DFT results

At the DFT-PBEsol level, GaSc3O6 in R3 (remark: without LO-TO splitting) shows a highest Γ-point phonon frequency of 642 cm⁻¹.

According to DFT-PBEsol, hexagonal diamond Sn (remark: without LO-TO splitting) has a highest Γ-point phonon frequency of 189 cm⁻¹. Experiment gives Sn (β-Sn, I41/amd) a highest zone-centre phonon of 132.5 cm⁻¹ (Γ5 mode, neutron scattering).

At the DFT-PBEsol level, Mg3CdO4 in Pm-3m, no. 221 (+2% biaxial strain in the (001) plane) (remark: without LO-TO splitting) shows a highest Γ-point phonon frequency of 602 cm⁻¹.

At the DFT-PBE level, CuO in P42/mmc, no. 131 (+2.4% uniaxial strain along [001]) (remark: without LO-TO splitting) shows a highest Γ-point phonon frequency of 489 cm⁻¹. When unstrained CuO (monoclinic (tenorite), C2/c) is measured, the highest zone-centre phonon is 625 cm⁻¹ (powder, 300 K, Raman spectroscopy).

According to DFT (LDA), Li2H in P-3m1, no. 164 (remark: without LO-TO splitting) has a highest Γ-point phonon frequency of 763 cm⁻¹.

At the DFT-PBEsol level, SrHfS3 in P3m1 (remark: without LO-TO splitting) shows a highest Γ-point phonon frequency of 356 cm⁻¹.

According to DFT-PBE, Cd3S2Te in P3m1 (-3% biaxial strain in the (0001) plane) (remark: without LO-TO splitting) has a highest Γ-point phonon frequency of 282 cm⁻¹.

According to PET-OMat-S (machine-learned potential), GaAlNSb in Pm, no. 6 (remark: without LO-TO splitting) has a highest Γ-point phonon frequency of 613 cm⁻¹.

According to SevenNet-l3i5 (machine-learned potential), lonsdaleite (C) in P63/mmc (remark: without LO-TO splitting) has a highest Γ-point phonon frequency of 1413 cm⁻¹. Experimentally, C (diamond, Fd-3m) has a highest zone-centre phonon of 1332 cm⁻¹ (single crystal, Raman).

According to DFT-PBEsol, Bi2O2Se in I4/mmm, no. 139 (remark: without LO-TO splitting) has a highest Γ-point phonon frequency of 433 cm⁻¹.

According to DFT-PBE, Pt6ZnSn in P4/mmm, no. 123 (remark: without LO-TO splitting) has a highest Γ-point phonon frequency of 179 cm⁻¹.

According to r²SCAN+D4, CuInSe2 in P63/mmc (remark: without LO-TO splitting) has a highest Γ-point phonon frequency of 328 cm⁻¹. Experiment gives CuInSe2 (I-42d) a highest zone-centre phonon of 212 cm⁻¹ (unpolarised far-infrared reflectivity).

According to DFT-PBEsol, AlN in F-43m, no. 216 (on the lattice of GaN) (remark: without LO-TO splitting) has a highest Γ-point phonon frequency of 578 cm⁻¹. Measurements on AlN (F-43m) find a highest zone-centre phonon of 646 cm⁻¹ (film, infrared spectroscopic ellipsometry).

At the DFT-PBEsol level, In3GaSb2P2 in Cmm2, no. 35 (at 1 GPa) (remark: without LO-TO splitting) shows a highest Γ-point phonon frequency of 302 cm⁻¹.

At the PET-OMat-S (machine-learned potential) level, Sr2TiMnO6 in P4/mmm, no. 123 (remark: not the ground state; without LO-TO splitting) shows a highest Γ-point phonon frequency of 656 cm⁻¹.

According to DFT-PBEsol, pyrite-type PdSe2 (remark: without LO-TO splitting) has a highest Γ-point phonon frequency of 196 cm⁻¹. As measured, PdSe2 (orthorhombic puckered pentagonal layered, Pbca) has a highest zone-centre phonon of 271.5 cm⁻¹ (300 K, Raman).